{"formula": "(11-20) rhombohedral Ge9C surface", "sg": "No. 160", "case": "3.9 Å film", "xc": "DFT (PBEsol)", "ionization energy [eV]": 4.7}
{"formula": "orthorhombic PdCuAg6", "sg": "No. 69", "xc": "r2SCAN meta-GGA", "volume [Å³/atom]": 16}
{"formula": "trigonal Mg3CuAl3Ge2", "sg": "No. 157", "case": "Sb_{Ge}, 1 in 6", "xc": "HSE06 hybrid DFT", "substitution energy [eV]": 0.2}
{"formula": "orthorhombic RuB", "sg": "No. 71", "case": "Fe_{Ru}, 25% Fe", "xc": "DFT (PBEsol)", "density of states within about 0.4 eV of the Fermi level [states/eV per atom]": 0.397}
{"formula": "orthorhombic TiSe2", "sg": "No. 29", "xc": "HSE06 hybrid DFT", "volume [Å³/atom]": 20, "observed": "TiSe2 (P-3m1): volume = 21.60 Å³/atom (diffraction)"}
{"formula": "(10-10) hexagonal TaAu5 surface", "sg": "No. 189", "case": "8.5 Å film", "xc": "r2SCAN+SOC", "work function [eV]": 5.2}
{"formula": "cubic V3Al2C", "sg": "No. 213", "case": "B_{C}, 1 in 4", "xc": "r2SCAN meta-GGA", "substitution energy [eV]": 0.6}
{"formula": "tetragonal Zr2Pt2AlBi", "sg": "No. 122", "xc": "DFT (PBEsol)", "energy of formation [eV/atom]": -0.9}
{"formula": "tetragonal Nb4O5", "sg": "No. 137", "case": "Fe_{Nb}, 1 in 16", "xc": "r2SCAN+rVV10", "remark": "doubtful: the cells may be in different spin or electronic states, so their differences needn't come from the stated change", "density of states within about 0.4 eV of the Fermi level [states/eV per atom]": 0.214}
{"formula": "(10-10) rhombohedral Sc4RhInGa2 surface", "sg": "No. 166", "case": "4.1 Å film", "xc": "r2SCAN meta-GGA", "surface energy [J/m2]": 1.4}
{"formula": "(11-20) rhombohedral Ni2CuAl2 surface", "sg": "No. 160", "case": "9.3 Å film", "xc": "r2SCAN meta-GGA", "work function [eV]": 4.4}
{"formula": "(110) tetragonal Sc3HfCu2 surface", "sg": "No. 123", "case": "4.5 Å film", "xc": "vdW-DF", "work function [eV]": 2.7}
{"formula": "orthorhombic RbKAuSb", "sg": "No. 40", "case": "H_{i}[0], 32-atom cell, from the pure elements", "xc": "PET-OMat-S (machine-learned potential)", "defect formation energy [eV]": 0.8}
{"formula": "hexagonal Y5Ge3", "sg": "No. 193", "case": "Si_{Ge}, 1 in 12", "xc": "DFT-LDA", "density of states within about 0.4 eV of the Fermi level [states/eV per atom]": 0.656}
{"formula": "orthorhombic WMo3Se6Te2", "sg": "No. 44", "case": "O_{i}[0], 24-atom cell, from the pure elements", "xc": "HSE06 hybrid DFT", "remark": "doubtful: it includes the strain energy of another functional's geometry", "defect formation energy [eV]": 1.3}
{"formula": "monoclinic Co2Ni2GeSi3", "sg": "No. 6", "case": "V_{Si}[0] (next to 4 Co, 2 Ni and 2 Si), 32-atom cell", "xc": "HISS", "density of states within about 0.4 eV of the Fermi level [states/eV per atom]": 0.189}